DFT results

At the HISS level, neutral antisite Hg on the S sublattice in ordered HgS₀.₂₅Se₀.₂₅Te₀.₅ (I4̄2m, no. 121) (calculated in a cell of 32 atoms) shows a calculated widest gap near the Fermi level of 0.697 eV and a calculated gap between filled and empty levels of 0.000 eV. According to hybrid DFT (HSE06), a neutral Cd-on-In antisite (site 2 of 2) in CdIn2SnO6 (R3) (30-atom cell) has a calculated widest gap near the Fermi level of 2.133 eV, a calculated gap between filled and empty levels of 0.000 eV, a net spin moment of the cell of 1 μB and a largest spin moment on one atom of 0.148 μB. According to HLE17, a neutral Cl vacancy in MnN₄H₈Cl₂ (C2/m, no. 12) (calculated in a cell of 45 atoms) has a calculated widest gap near the Fermi level of 2.621 eV and a calculated gap between filled and empty levels of 0.138 eV. According to hybrid DFT (HSE06), a neutral O vacancy (next to 2 Al and 2 Zr) in ordered Al₂Zr₀.₅Ti₀.₅O₅ (Amm2, no. 38) (calculated in a cell of 48 atoms) has a calculated widest gap near the Fermi level of 2.911 eV and a calculated gap between filled and empty levels of 2.053 eV. At the HISS level, Si replacing As in CaAgAsO₄ (Cmcm, no. 63) (1 out of 4) (remark: doubtful: the moment doesn't fit the electron count, so bands are partly filled on this k-mesh) shows a calculated widest gap near the Fermi level of 3.165 eV, a calculated gap between filled and empty levels of 0.000 eV, a net spin moment of the cell of 0.750 μB and a largest spin moment on one atom of 0.196 μB. At the hybrid DFT (HSE06) level, a neutral Bi-on-Au antisite in Cs2AuBi (Cmcm) (32-atom cell) shows a calculated widest gap near the Fermi level of 0.884 eV and a calculated gap between filled and empty levels of 0.884 eV. According to DFT-LDA, a neutral Ga vacancy (next to 4 P) in ordered GaP₀.₃₇₅As₀.₃₇₅Sb₀.₂₅ (Amm2, no. 38) (calculated in a cell of 32 atoms) has a calculated widest gap near the Fermi level of 0.230 eV and a calculated gap between filled and empty levels of 0.000 eV. At the hybrid DFT (HSE06) level, a neutral Hg vacancy in ordered Cd₀.₅Hg₀.₅S₀.₅Te₀.₅ (I2₁2₁2₁, no. 24) (calculated in a cell of 32 atoms) shows a calculated widest gap near the Fermi level of 0.797 eV and a calculated gap between filled and empty levels of 0.000 eV. According to DFT-LDA, a neutral O vacancy (site 4 of 4) in SrGa₄O₇ (Pmn2₁, no. 31) (calculated in a cell of 48 atoms) has a calculated widest gap near the Fermi level of 2.322 eV and a calculated gap between filled and empty levels of 2.322 eV. At the hybrid DFT (HSE06) level, H replacing O (site 2 of 3) in orthorhombic Ba₂SiO₄ (Pnma, no. 62) (1 out of 16) (remark: doubtful: the moment doesn't fit the electron count, so bands are partly filled on this k-mesh) shows a calculated widest gap near the Fermi level of 4.839 eV, a calculated gap between filled and empty levels of 0.000 eV, a net spin moment of the cell of 0.502 μB and a largest spin moment on one atom of 0.033 μB. At the DFT (r2SCAN) level, ordered ZnSnP₀.₅As₁.₅ (C2, no. 5) shows a calculated widest gap near the Fermi level of 0.532 eV and a calculated gap between filled and empty levels of 0.532 eV. At the HISS level, neutral antisite Br on the Cl sublattice in a sheet of ZrBrCl (calculated in a cell of 36 atoms) shows a calculated widest gap near the Fermi level of 1.624 eV and a calculated gap between filled and empty levels of 1.624 eV. According to LC-ωPBE, a neutral O vacancy (site 3 of 3) in NaTaO₃ (Cmcm, no. 63) (calculated in a cell of 40 atoms) (remark: doubtful: the moment doesn't fit the electron count, so bands are partly filled on this k-mesh) has a calculated widest gap near the Fermi level of 3.426 eV, a calculated gap between filled and empty levels of 0.000 eV, a net spin moment of the cell of 1.75 μB and a largest spin moment on one atom of 0.169 μB. In the lab, undoped NaTaO3 (perovskite) shows a band gap of 4.0 eV (approximate value). According to hybrid DFT (HSE06), cristobalite-type PNO (I2₁2₁2₁, no. 24) has a calculated widest gap near the Fermi level of 6.805 eV and a calculated gap between filled and empty levels of 6.805 eV. According to GW (G0W0 from r2SCAN), InGaAlP3 (P21) has a calculated widest gap near the Fermi level of 2.252 eV and a calculated gap between filled and empty levels of 2.252 eV. At the HSE06+D3(BJ) level, SnS2 (R-3m) shows a calculated widest gap near the Fermi level of 2.296 eV and a calculated gap between filled and empty levels of 2.296 eV. Experimentally, SnS2 (hexagonal, P-3m1) has a band gap of 2.3 eV. According to hybrid DFT (HSE06), a neutral Te vacancy (site 3 of 3) in Cd₂Zn₄S₃Te₃ (P3m1, no. 156) (calculated in a cell of 48 atoms) has a calculated widest gap near the Fermi level of 0.881 eV and a calculated gap between filled and empty levels of 0.881 eV. At the hybrid DFT (HSE06) level, wolframite-type MgMoO4 (P2/c) shows a calculated widest gap near the Fermi level of 4.096 eV and a calculated gap between filled and empty levels of 4.096 eV. Experimentally, MgMoO4 (C2/m) has an optical gap of 4.97 eV (the energy at which the edge's Urbach tails converge, from 100 to 500 K, by optical absorption, on a single crystal). At the GW (G0W0 from PBE) level, cubic perovskite SrTiO₃ shows a calculated widest gap near the Fermi level of 2.853 eV and a calculated gap between filled and empty levels of 2.853 eV. Experiment gives it a band gap of 3.2 eV (bulk). According to r2SCANh, Mo substituting for Mg in wurtzite MgTe (P63mc) (1 in 24) (remark: doubtful) has a calculated widest gap near the Fermi level of 1.203 eV. Measurements on undoped MgTe (β, wurtzite, P63mc) find a band gap of 3.49 eV (direct). At the hybrid DFT (HSE06) level, As replacing Bi in SrBiNO₅ (P1, no. 1) (1 out of 4) shows a calculated widest gap near the Fermi level of 3.192 eV and a calculated gap between filled and empty levels of 3.192 eV. At the hybrid DFT (HSE06) level, MgZn₅SeTe₅ (P1, no. 1) shows a calculated widest gap near the Fermi level of 2.147 eV and a calculated gap between filled and empty levels of 2.147 eV. At the HISS level, a neutral K-on-Cs antisite in CsK2RhO2 (I4/mmm) (30-atom cell) shows a calculated widest gap near the Fermi level of 2.969 eV, a calculated gap between filled and empty levels of 2.969 eV, a net spin moment of the cell of 10 μB and a largest spin moment on one atom of 1.318 μB. At the hybrid DFT (HSE06) level, Se substituting for O in LiNbO2 (P63/mmc) (6.25% Se) shows a calculated widest gap near the Fermi level of 2.101 eV and a calculated gap between filled and empty levels of 2.101 eV.